DFT results

Within r²SCAN, Rb₃Ag(PO₄)₂ in #2 is found to have a r2SCAN gap without the coupling of 1.23 eV.
Within r²SCAN, Y₆OsI₁₀ in #2 is found to have a r2SCAN gap without the coupling of 0.29 eV.
Within r²SCAN, RbAt in #225 is found to have a r2SCAN gap without the coupling of 3.64 eV.
Within r²SCAN, C9H21Bi in Pc is found to have a r2SCAN gap without the coupling of 4.10 eV.
titanite-type CaAlTaO₅ was studied in r²SCAN, where its r2SCAN gap without the coupling equals 4.49 eV.
Cs₃ScSe₃ in #12 was studied in r²SCAN, where its r2SCAN gap without the coupling equals 2.60 eV.
Within r²SCAN, SrAg₂ZrF₈ in #47 is found to have a r2SCAN gap without the coupling of 2.94 eV.
Ge(SeO₃)₂ in #14 was studied in r²SCAN, where its r2SCAN gap without the coupling equals 4.74 eV. Experiment gives Ge(SeO3)2 (P21/c) a band gap of 5.27 eV (powder, optical diffuse reflectance).
Within r²SCAN, Li₂BaSb₂ in #139 is found to have a r2SCAN gap without the coupling of 0.10 eV.
BaSrOSe in #29 was studied in r²SCAN, where its r2SCAN gap without the coupling equals 2.68 eV.
Within r²SCAN, Sc(SeO3)Br in Pnma is found to have a r2SCAN gap without the coupling of 3.87 eV.
Within r²SCAN, C2H4N4 in Cc is found to have a r2SCAN gap without the coupling of 5.65 eV.
Within r²SCAN, Fr₂HgTe₂ in #12 is found to have a r2SCAN gap without the coupling of 1.92 eV.
Within r²SCAN, C₁₆H₃₆N₄NiO₄P₂S₄ in #2 is found to have a r2SCAN gap without the coupling of 1.67 eV.
Within r²SCAN, Li₂TlIO₆ in #146 is found to have a r2SCAN gap without the coupling of 1.48 eV.
ordered FrI₀.₂₅Br₀.₇₅ in #65 was studied in r²SCAN, where its r2SCAN gap without the coupling equals 4.20 eV.
Within r²SCAN, Ba₈In₆O₁₇ in #12 is found to have a r2SCAN gap without the coupling of 0.94 eV.
Within r²SCAN, MoMn2P12 in C2/c is found to have a r2SCAN gap without the coupling of 0.25 eV.
Within r²SCAN, NbOsSb in #216 is found to have a r2SCAN gap without the coupling of 0.48 eV.
Within r²SCAN, BaCaZr₈(PO₄)₁₂ in #2 is found to have a r2SCAN gap without the coupling of 5.10 eV.
Within r²SCAN, C₁₀H₈ClN in #29 is found to have a r2SCAN gap without the coupling of 3.14 eV.
LiPbClF2 in Cmcm was studied in r²SCAN, where its r2SCAN gap without the coupling equals 4.73 eV.
Within r²SCAN, RuSi2 in Cmce is found to have a r2SCAN gap without the coupling of 0.78 eV.
Within r²SCAN, C7H8N2O in P21 is found to have a r2SCAN gap without the coupling of 3.89 eV.
Within r²SCAN, Sc(SO₄)Cl in #129 is found to have a r2SCAN gap without the coupling of 4.51 eV.
Within r²SCAN, LiTlPtF₆ in #163 is found to have a r2SCAN gap without the coupling of 2.87 eV.
Ag₂Bi₂Al₂S₃Cl₈ in #190 was studied in r²SCAN, where its r2SCAN gap without the coupling equals 2.17 eV. Measurements on it find a band gap of 2.2 eV (powder, diffuse reflectance).
Within r²SCAN, ordered Cs₀.₂₅Rb₀.₇₅Br in #65 is found to have a r2SCAN gap without the coupling of 4.94 eV.
Within r²SCAN, CaAg₂SiS₄ in #23 is found to have a r2SCAN gap without the coupling of 0.92 eV.
perovskite SrNbO₂N was studied in r²SCAN, where its r2SCAN gap without the coupling equals 0.64 eV. Measurements on it find a band gap of 1.8 eV (perovskite, powder, UV-vis diffuse reflectance spectroscopy).
Fr₂LiSbBr₆ in #225 was studied in r²SCAN, where its r2SCAN gap without the coupling equals 2.62 eV.
C2H14N2O16P4Sc2 in P2/c was studied in r²SCAN, where its r2SCAN gap without the coupling equals 5.72 eV.